Simulation summary

When Pb2Hg2S3Te [R3m] is calculated with LAK, the theoretical band gap is 0.62 eV.
When Ag3AsO4 [R3c] (-1% [11-20] uniaxial strain) is calculated with CAM-B3LYP, the theoretical direct gap Eg,dir is 4.617 eV. Measurements on unstrained Ag3AsO4 (P-43n) find a band gap of 1.6 eV (powder).
We ran r2SCAN meta-GGA on Ni2Ag2In5Bi [P3m1] and found that its density of states within about 0.2 eV of the Fermi energy is 0.459 states/eV per atom.
When PbCd2SeTe2 [P3m1] (pressure: 2 GPa) is calculated with r2SCAN meta-GGA, the CBM effective mass is 0.66 m₀.
When RuF2Cl2 [Cmmm] is calculated with r2SCAN+rVV10 (remark: not the ground state), the formation energy from the elements is -1.40 eV/atom.
We ran MACE-MPA-0 (machine-learned potential) on Ca3SiO [Imma] ((010) biaxial strain, ε∥ = -4.5%, ε⊥ = 0) and found that its strain energy Es is 44.13 meV per atom and its mean in-plane stress (negative in compression) is -8.207 GPa.
We ran vdW-DF-cx on In3S4 [Cmmm] and found that its volume per atom is 23.0 Å³/atom. In experiments on In3S4 (Fd-3m), the volume is 22.02 Å³/atom (diffraction).
We ran MS0 on C8H16N2O8S2 [P-1] (at 4 GPa) and found that its theoretical band gap is 3.64 eV.
We ran PET-OMat-S (machine-learned potential) on Ga2Al4As3Bi3 [P3m1] and found that its C44 is 24.52 GPa, its ν (Hill average) is 0.263, its longitudinal sound speed in the polycrystalline material is 3.868 km/s, its transverse elastic wave velocity in the polycrystal is 2.195 km/s and its Debye temperature derived from elastic moduli is 237.8 K.
We ran rev-vdW-DF2 on Bi3Se4 [R-3m] (+2% [0001] uniaxial strain) and found that its density of states within about 0.2 eV of the Fermi energy is 0.423 states/eV per atom, its strain energy Es is 0.723 meV per atom and its uniaxial normal stress (compression negative) is 0.390 GPa.
We ran DFT (PBEsol) on CmS2 [P2_1/m] (+1.6% [001] uniaxial strain) and found that its volume per atom is 19.7 Å³/atom.
We ran N12-SX on kesterite CdCu2GeSe4 [I-4] (on the lattice of MgCu2GeSe4) and found that its theoretical band gap is 1.06 eV. When unstrained CdCu2GeSe4 (I-42m) is measured, the band gap is 1.29 eV (300 K).